First-principles data

Crystal & Space group & Case & experiment & Theory & Result \\
\hline
CdI2-type magnesium iodide & - & +1.6% biaxial strain in the (0001) plane & unstrained MgI2 (P-3m1): volume 34.18 Å³/atom (150 K, diffraction) & PET-OMAD-S+D3(BJ) (machine-learned potential) & volume 32 Å³/atom \\
monoclinic Y2Sc2AlIn3N8 & P2, No. 3 & +1.5% uniaxial strain along [001] & - & DFT-PBEsol & computed smallest direct gap 1.030 eV \\
monoclinic In5Al3P7As & Cm, No. 8 & - & - & DFT-PBEsol & lattice constant a 8.119 Å; lattice constant b 8.132 Å; lattice constant c 12.18 Å; density 4.146 g/cm³; mean distance to the nearest neighbour 2.453 Å; β of the conventional cell 109.4 ° \\
ZnHgSeTe & R3m & -4.5% biaxial strain in the (10-10) plane & - & Stillinger-Weber (force field) & volume 27 Å³/atom \\